DFT results

[BEEF-vdW] CdZnTe2 (space group R3m, #160): formation energy = -0.45 eV/atom
[HSE06 hybrid DFT] LiAlH2 (space group Cmcm): formation energy = -0.09 eV/atom
[GGA-PBEsol] Cu2AgB (space group R3m, #160): formation energy = 0.39 eV/atom
[HSE06 hybrid DFT] PdAl4Si (space group R-3m, #166) (remark: doubtful: it includes the strain energy of another functional's geometry): formation energy = -0.36 eV/atom
[MACE-MPA-0 (machine-learned potential)] K2CdTiO4 (space group I-4, #82) (remark: doubtful: it relaxed to a cell whose proportions differ from the given one's by over 8%): formation energy = -2.20 eV/atom
[SCAN] CuPtAgAl (space group F-43m) (remark: doubtful: it includes the strain energy of another functional's geometry): formation energy = -0.39 eV/atom
[DFT-LDA] Pb3ZnSe2Te2 (space group Amm2, #38) (remark: doubtful: it includes the strain energy of another functional's geometry): formation energy = -0.34 eV/atom
[r2SCAN meta-GGA] AuSn (space group I4/mmm, #139): formation energy = -0.07 eV/atom; vs measured: AuSn (nickel arsenide structure, P63/mmc): formation enthalpy -31 kJ/mol, or -0.16 eV/atom
[r2SCAN meta-GGA] MgScZr (space group P3m1, #156): formation energy = 0.01 eV/atom
[HSE06 hybrid DFT] Mg2Pt3As (space group R-3m): formation energy = -0.76 eV/atom
[SevenNet-0 (machine-learned potential)] VCu2 (space group P6/mmm, #191): formation energy = 0.05 eV/atom
[AM05] KNO2 (space group Imm2): formation energy = -1.17 eV/atom; vs measured: KNO2 (phase not stated): formation enthalpy -370.3 kJ/mol (298 K)
[HSE06 hybrid DFT] Cs2AuScH6 (space group Cm, #8): formation energy = -0.29 eV/atom
[r2SCAN+SOC] Zr3TiTa4Si4 (space group Amm2, #38): formation energy = -0.70 eV/atom
[PET-OMat-S (machine-learned potential)] CdZnSeTe (space group R3m): formation energy = -0.50 eV/atom
[HSE06 hybrid DFT] Ta2AuAl (space group I4/mmm): formation energy = -0.28 eV/atom
[SevenNet-l3i5 (machine-learned potential)] La2PTe (space group R-3m, #166): formation energy = -1.68 eV/atom
[SCAN] Sn2As2Te5 (space group P-3m1, #164) (remark: doubtful: it includes the strain energy of another functional's geometry): formation energy = -0.07 eV/atom
[HSE06 hybrid DFT] TiRh2Al3 (space group Pm, #6): formation energy = -0.80 eV/atom
[PET-OMAD-S (machine-learned potential)] Zr3VC2N2 (space group P-6m2): formation energy = -1.25 eV/atom
[optB88-vdW] MgZnAl (space group Cmcm) (remark: doubtful: it includes the strain energy of another functional's geometry): formation energy = -0.02 eV/atom
[BEEF-vdW] CaCu2Si (space group R-3m, #166): formation energy = -0.27 eV/atom
[optB86b-vdW] Ba4ZnCd (space group Cmmm, #65) (remark: doubtful: it includes the strain energy of another functional's geometry): formation energy = -0.20 eV/atom
[r2SCAN meta-GGA] TaMo2VSi4 (space group Pmm2, #25): formation energy = -0.22 eV/atom
[GGA-PBEsol] NaLiCuPS4 (space group I-4, #82): formation energy = -0.74 eV/atom
[r2SCAN+D3(BJ)] γ-InSe (space group R3m): formation energy = -0.67 eV/atom; vs measured: formation enthalpy -118 kJ/mol (at 298 K)
[HSE06 hybrid DFT] CaPtAl3 (space group I4mm, #107): formation energy = -0.75 eV/atom
[r2SCAN meta-GGA] Ag2CaSnSe4 (space group I-42m): formation energy = -0.74 eV/atom
[SCAN+rVV10] HfMoSe2Te2 (space group P-3m1, #164): formation energy = -0.75 eV/atom
[MS2] ScAgZn2 (space group F-43m, #216): formation energy = -0.26 eV/atom
[PET-OMat-S (machine-learned potential)] Co2Ni4AlGe5 (space group I4/mmm): formation energy = -0.14 eV/atom
[GGA-PBEsol] Ca3Al4Sn2 (space group P-62m, #189): formation energy = -0.43 eV/atom